compound  space group  case  theory  remark  result  lab value
MnSc2Se2S2  Imma  -  r²SCAN  -  volume 22.8 Å³/atom  -
(110) Hg4Te3Se surface  Pmn21, no. 31  -  r2SCAN+rVV10  -  ionization energy 5.26 eV  -
yttrium nickel arsenide (YNi4As2)  P42/mnm, no. 136  (201)-oriented surface, ISPIN = 1  r²SCAN  -  surface energy 1.48 J/m2  -
cesium mercury selenide (Cs2HgSe2)  Pbam, no. 55  -  r2SCAN+rVV10  -  shear modulus 7 GPa; Young's modulus 18 GPa  -
magnesium nickel oxide (Mg3NiO4)  Pm-3m, no. 221  (100)-oriented surface  r2SCAN+U  -  surface energy 1.12 J/m2  -
Sc2GeTe4  R-3m, no. 166  -  r2SCAN+rVV10  -  bulk modulus 34 GPa  -
cadmium beryllium oxide (CdBeO2)  I-42d, no. 122  -  r²SCAN  -  shear modulus 61 GPa; Young's modulus 162 GPa  -
Hg3Bi4Sb2  P-1  -  r2SCAN+rVV10  -  excess of the states just below the Fermi level over those just above -13.5 %; density of states on the side that has fewer 0.26 per eV per atom  -
lithium nitrate  R-3c, no. 167  -  the RPA on formation and cohesion (on r2SCAN's orbitals)  -  cohesive energy by the RPA 3.67 eV per atom; formation energy by the RPA -0.959 eV per atom  formation enthalpy = -482 kJ/mol (298 K)
IrSbSe4  Pnma, no. 62  -  vdW-DF-cx  -  net moment 0.00 μB/atom  -
sodium thioarsenate  I-43m, no. 217  -  r²SCAN  -  net moment 0.00 μB/atom  -
NiAs-type iron monoantimonide  -  -  r²SCAN  -  lead of the lowest order, collinear or not, over parallel spins 65 meV per magnetic atom  -
calcium zinc germanide (Ca2ZnGe3)  P63/mmc, no. 194  (10-14)-oriented surface  r²SCAN  -  surface energy 0.80 J/m2  -
rubidium iridium hydride (Rb3Ir2H9)  P63/mmc, no. 194  -  the RPA on a reaction (on r2SCAN's orbitals)  -  mean energy to give off all its H2 by the RPA 0.94 eV per molecule  -
Cs2V5O13  I4mm  -  derived from the RPA on the spins' coupling (on r2SCAN+U's orbitals)  too small to rank the orders  lead of the best antiparallel order over parallel spins by the RPA 3.8 meV per magnetic atom  -
copper cadmium aluminum telluride (CuCdAlTe3)  Cm, no. 8  -  r²SCAN  -  energy of formation -0.46 eV/atom  -
Na3FeO3  Cc  -  r2SCAN+U  -  energy of formation -1.69 eV/atom  -
iron(III) niobate  I41md, no. 109  -  r2SCAN+U  -  volume 11.2 Å³/atom  FeNbO4 (P2/c): volume = 10.82 Å³/atom (diffraction)
Sr(SCN)2  C2/c  -  r2SCAN+rVV10  -  bulk modulus 30 GPa  -
(001) Zn2TeS surface  I-42d, no. 122  -  r²SCAN  -  surface energy 0.53 J/m2  -
IrCu3  R-3m  -  r²SCAN  -  energy of formation 0.06 eV/atom  -
Sc2ZnS  Cmcm  -  r²SCAN  -  density 4.20 g/cm³; energy above competing phases 20 meV/atom; states at Fermi level 0.59 per eV per atom  -
ZrVSi  P4/nmm  -  r²SCAN  -  energy of formation -0.81 eV/atom  -
Cd4Te2SeS  I-42m, no. 121  -  r²SCAN  -  density 5.47 g/cm³; energy above competing phases 27 meV/atom; cohesive energy 2.44 eV/atom  -
scandium ruthenium germanide (Sc4Ru7Ge6)  Im-3m, no. 229  -  r²SCAN  -  net moment 0.00 μB/atom  -
K2AgF4  P21/c  -  r2SCAN+DMFT at 600 K  -  share of one kind of magnetic ion in the states at the poorer edge of the gap by DMFT 88 %  -
AgIn2Te3I  Cm, no. 8  -  r2SCAN+rVV10  -  calculated band gap 0.82 eV  -
LiCa2C3H  P4/mbm, no. 127  -  r2SCAN+rVV10  -  volume 12.2 Å³/atom  volume = 12.48 Å³/atom (150 K, diffraction)
(0001) Sc6TeO12 surface  R-3, no. 148  -  r²SCAN  -  surface energy 0.98 J/m2  -
strontium hydride iodide  P4/nmm, no. 129  -  HSE  -  calculated least direct gap 4.19 eV  -
lithium strontium arsenide (LiSrAs)  Pnma, no. 62  -  HSE  -  energy of formation -1.14 eV/atom  -
calcium osmium hydride (Ca2OsH6)  Fm-3m, no. 225  -  r²SCAN  -  mean linear thermal expansion at 300 K in the full quasi-harmonic approximation by r2SCAN 18.3 10⁻⁶/K; share of the positive part of the expansion at 300 K that modes with a negative Grüneisen parameter cancel, by r2SCAN 0.00 %  -